DFT results

Within optB88-vdW, Cu4Pt3 (space group R3, rhombohedral) (remark: doubtful: it includes the strain energy of another functional's geometry) is found to have a formation enthalpy of -0.08 eV atom⁻¹.
Within optB88-vdW, the RuW2Ta3(110) surface (space group P4/mmm, tetragonal) (9.0 Å slab) is found to have a density of states within about 0.2 eV of the Fermi energy of 0.805 states/eV per atom.
Within PBEsol, Zn_{Al} (13-fold site) in Al4Zr5 (space group P63/mcm, hexagonal) (substitution level 1/16) is found to have a density of states within about 0.4 eV of the Fermi energy of 0.853 states/eV per atom.
Within r2SCAN+SOC, Ge substituting for Ga in TaCuGa2 (space group P4/mmm) (1 in 16) is found to have a density of states within about 0.4 eV of the Fermi energy of 0.235 states/eV per atom.
Within LDA, the (110) surface of ScTiNi2 (space group P4/mmm) (4.3 Å film) is found to have a vacuum work function of 3.63 eV.
Al3InP2Sb2 (space group Cm, monoclinic) was studied in PBEsol, where its bulk modulus B_0 equals 62 GPa.
A 2D form of PtSn2HfSe8 (space group Cm, monoclinic) (2 ML) was studied in rev-vdW-DF2, where its cleaving energy equals 0.34 J/m2.
The (001) surface of KZrF5 (space group Immm) (13.7 Å film) was studied in LDA, where its valence band maximum below the vacuum level equals 9.24 eV.
Within PBEsol, a slab model of the (100) surface of Al7Mg2Ca3 (~14 Å thick, indexed on the ordered crystal's axes, outermost Al replaced by Sn) (remark: doubtful: a label or description may not fit the structure that was computed) is found to have a density of states within about 0.2 eV of the Fermi energy of 0.436 states/eV per atom.
Within EAM (force field), the (11-20) surface of Co2AgCu (space group R3m) (7.8 Å film) is found to have an E_surf of 1.50 J/m2.
V_{Ca}[0] in SnIn6Ca (space group P4/mmm, tetragonal) (32 atoms per supercell, pure elements as reference) was studied in r2SCAN+SOC (remark: doubtful: it includes the strain energy of another functional's geometry), where its energy of formation equals 1.82 eV.
In_{i}[0] in Al4In4As3Sb5 (space group Cm, monoclinic) (32 atoms per supercell, pure elements as reference) was studied in r2SCAN, where its energy of formation equals 2.99 eV.
Within PBEsol, a slab model of the (100) surface of In2Te (thickness ≈ 9 Å, Tl substituted for the outermost In) is found to have a density of states within about 0.2 eV of the Fermi energy of 0.419 states/eV per atom.
Within PBEsol, a neutral Co vacancy (site 2 of 2) in Co3In2O8 (space group C2/m) (26-atom cell, from the pure elements) is found to have an energy of formation of 4.69 eV.
Within r2SCAN, Ir2TbB2 (space group Fddd, orthorhombic) is found to have a density of states within about 0.2 eV of the Fermi energy of 0.753 states/eV per atom, a spin polarization around the Fermi energy of -44.94 % and a largest local magnetic moment (spin contribution) of 5.902 μ_B.
Within r2SCAN, a slab model of the (101) surface of SnV8 (around 12 Å thick, {310} surface in the parent cubic setting, substitutional Ge on the outermost Sn sites) is found to have a vacuum work function of 3.62 eV.
Mg substituting for Zn (next to 3 Pt and 5 Zn) in Ca3Pt4Zn7 (space group P-1) (1 in 14) was studied in r2SCAN, where its substitution energy E_sub equals -0.10 eV.
Sr_{Ra} in PdRaO2 (space group Cmcm, orthorhombic) (x_Sr = 25%) was studied in HSE06, where its calculated widest DOS gap near the Fermi level E_F equals 2.603 eV and its calculated gap between the highest occupied and lowest unoccupied levels equals 2.603 eV.
Within r2SCAN, the BiYLaTe(11-20) surface (space group R3m, rhombohedral) (9.0 Å slab) is found to have a density of states within about 0.2 eV of the Fermi energy of 0.579 states/eV per atom.
InZnRhSr (space group R3m, rhombohedral) was studied in HSEsol, where its calculated band gap equals 0.00 eV.
V_{Pt}[0] in C15 Pt2Yb (periodic cell with 24 atoms) was studied in PBEsol (remark: doubtful), where its density of states within about 0.4 eV of the Fermi energy equals 0.581 states/eV per atom.
Within TM, the Ni3Sr2(10-10) surface (space group P-3m1, trigonal) (3.5 Å slab) is found to have a density of states within about 0.2 eV of the Fermi energy of 0.996 states/eV per atom, a spin polarization around the Fermi energy of -35.62 % and a largest local magnetic moment (spin contribution) of 0.515 μ_B.
Within LDA, the Zn5AgPt4(110) surface (space group P4/mmm, tetragonal) (8.0 Å slab) is found to have a density of states within about 0.2 eV of the Fermi energy of 0.382 states/eV per atom.
A (101) slab of ZnAl2Se4 (zinc aluminum selenide) (space group I-42m, tetragonal) (14.6 Å slab) was studied in r2SCAN, where its electron affinity χ equals 3.81 eV.
V4MgO10 (space group P-1, triclinic) was studied in r2SCAN0, where its calculated gap between the highest occupied and lowest unoccupied levels equals 3.895 eV and its largest local magnetic moment (spin contribution) equals 0.819 μ_B.
W_{Al} in Heusler AlCo2Ta (substitution level 1/8) was studied in PET-OMat-S (machine-learned potential), where its substitution energy E_sub equals 2.87 eV.
Within PET-MAD-S 1.6 (machine-learned potential), In2KF7 (space group Cmmm, orthorhombic) is found to have a Debye temperature derived from elastic moduli of 355.8 K.
the ordered Cd0.4Zn0.6Se(11-20) surface (space group R3m, rhombohedral) (6.1 Å slab) was studied in HSE06, where its E_surf equals 0.34 J/m2.
the FeTaZr2(110) surface (space group P4mm, tetragonal) (10.9 Å slab) was studied in HSE06, where its total magnetic moment per atom equals 0.21 μB per atom.
Within MS0, SnIn2ZnSb4 (space group I-42m, tetragonal) is found to have a calculated band gap of 0.00 eV.
Within PET-OMat-S (machine-learned potential), Ga4Ti2Ca (space group I4/mmm, tetragonal) (remark: without LO-TO splitting) is found to have a highest phonon wavenumber at q = 0 (without LO–TO splitting) of 283 cm^-1.
Within PBEsol, PtS2 (platinum disulphide) (space group Fd-3m, cubic) is found to have a volume of 20.6 Å³ per atom. Experiment gives PtS2 (P-3m1) a volume of 18.26 Å³/atom (diffraction).